Comparing methods with experiment: formation energy

D024 TiPd3 (P63/mmc): calculated: DFT (LDA) -0.702 eV/atom; r²SCAN+SOC -0.665 eV/atom; DFT (r2SCAN) -0.658 eV/atom; hybrid DFT (HSE06) -0.73 eV/atom; PBE0 -0.756 eV/atom | expt.: -260 kJ/mol, or -0.6737 eV/atom (formation enthalpy, powder, direct synthesis calorimetry); -260 kJ/mol, or -0.674 eV per atom (formation enthalpy)
Sc2S3-type Yb2Se3: calculated: r²SCAN+rVV10 -1.845 eV/atom | expt.: -965.7 kJ/mol, or -2.002 eV/atom (formation enthalpy, 298 K, direct synthesis calorimetry)
HgBr (I4/mmm): calculated: DFT (LDA) -0.635 eV/atom; optB86b-vdW -0.394 eV/atom; rev-vdW-DF2 -0.56 eV/atom; SevenNet-0+D3(BJ) (machine-learned potential) -0.584 eV/atom; r²SCAN+D4 -0.506 eV/atom | expt.: -206.9 kJ/mol for Hg2Br2, or -0.5361 eV/atom (formation enthalpy, tetragonal); -206.7 kJ/mol for Hg2Br2, or -0.5356 eV/atom (formation enthalpy, 298 K)
HoOCl (P4/nmm): calculated: DFT (r2SCAN) -3.449 eV/atom; r²SCAN+rVV10 -3.558 eV/atom; r²SCAN+D4 -3.529 eV/atom; DFT-PBE -3.09 eV/atom | expt.: -239.2 kcal/mol, or -3.458 eV/atom (formation enthalpy, 298 K); -996.3 kJ/mol, or -3.442 eV/atom (formation enthalpy, powder, average of published experimental values)
HfMn2 (P63/mmc): calculated: SevenNet-0 (machine-learned potential) -0.274 eV/atom; MACE-MPA-0 (machine-learned potential) -0.311 eV/atom; DFT (r2SCAN) -0.192 eV/atom; DFT-PBEsol -0.304 eV/atom; PET-OMat-S (machine-learned potential) -0.308 eV/atom | expt.: -60.9 kJ/mol, or -0.2104 eV/atom (formation enthalpy, powder, high-temperature direct synthesis calorimetry)
cubic FeS2: calculated: DFT (r2SCAN) -0.507 eV/atom; DFT (LDA) -0.92 eV/atom; PBE0 -0.445 eV/atom; r²SCAN+D4 -0.564 eV/atom; DFT-PBEsol -0.708 eV/atom | expt.: -178.2 kJ/mol, or -0.6156 eV/atom (formation enthalpy, pyrite, 298.15 K); -171.5 kJ/mol, or -0.5925 eV/atom (formation enthalpy, pyrite, 298.15 K); -174 kJ/mol, or -0.601 eV/atom (formation enthalpy); -42.5 kcal/mol, or -0.614 eV/atom (formation enthalpy, 298 K)
Pd4S (P-421c): calculated: hybrid DFT (HSE06) -0.344 eV/atom; rSCAN -0.22 eV/atom; DFT (r2SCAN) -0.218 eV/atom; DFT-PBEsol -0.239 eV/atom; r²SCAN+rVV10 -0.228 eV/atom | expt.: -67 kJ/mol, or -0.139 eV/atom (formation enthalpy, 298 K)
CsCl-type CsI: calculated: hybrid DFT (HSE06) -1.674 eV/atom; DFT (r2SCAN) -1.78 eV/atom; DFT-PBE -1.541 eV/atom; DFT-PBEsol -1.545 eV/atom; DFT (LDA) -1.589 eV/atom | expt.: -83.9 kcal/mol, or -1.82 eV/atom (formation enthalpy, 298 K); -346.6 kJ/mol, or -1.796 eV/atom (formation enthalpy, B2, 298.15 K); -83.7 kcal/mol, or -1.81 eV/atom (formation enthalpy, CsCl type, 298 K); -342 kJ/mol, or -1.77 eV/atom (formation enthalpy, 298 K)